## RuRh2Co3 (space group P3m1)
GGA-PBE results
lattice constant a: 2.650 Å
unit-cell edge length c: 12.45 Å
ρ: 10.61 g cm⁻³
mean nearest-neighbour distance: 2.529 Å

## Ni2AuSn (space group Fm-3m)
r2SCAN meta-GGA results
density of states within about 0.2 eV of the Fermi energy: 0.499 states/eV per atom
⟨vF⟩: 7.112 10⁵ m/s

## Ta2TiCo9 (space group P-3m1)
SevenNet-l3i5 (machine-learned potential) results
lowest optical phonon frequency at Γ (imaginary shown as negative): 69.38 cm⁻¹

## WN (space group P6₃/mmc), +2.25% strain applied along the [11̄00] axis
SevenNet-0 (machine-learned potential) results
V/N: 10.4 A^3/atom
measured: unstrained WN (P-6m2): volume = 10.23 Å³/atom (diffraction)

## L12 ZnPt₃ (space group Pm3̄m), +2% strain applied along the [001] axis
GGA-PBE results
remark: doubtful
⟨vF⟩: 4.074 10⁵ m/s

## BaCaMgTeO6 (space group F-43m), on the lattice of BaSrMgTeO6
GGA-PBE results
hole effective mass (harmonic mean over directions): 1.189 m_0

## PbSr₂GeO₆ (space group P4/mmm)
MACE-MPA-0 (machine-learned potential) results
lowest optical phonon frequency at Γ (imaginary shown as negative): -173.6 cm⁻¹

## InGaAl6N8 (space group Pm), +2.4% uniaxial strain along [010], other dimensions held
DFT-LDA results
calculated minimum direct energy gap: 2.570 eV

## CsCl-type RuSc, under biaxial strain of +1.5% in the (001) plane, other dimensions fixed
CHGNet 0.3.0 (machine-learned potential) results
lowest optical phonon frequency at Γ (imaginary shown as negative): 53.08 cm⁻¹

## Li₅Cl₄Br (space group Immm), (010) biaxial strain, ε = -1.2%
CHGNet 0.3.0+D3(BJ) (machine-learned potential) results
V/N: 16.5 A^3/atom

## CoCa₃Ge₂O₈ (space group C2/c)
PBE+U results
V/N: 13.0 A^3/atom

## PdWGe (space group P6̄2m)
MACE-MPA-0 (machine-learned potential) results
V/N: 15.0 A^3/atom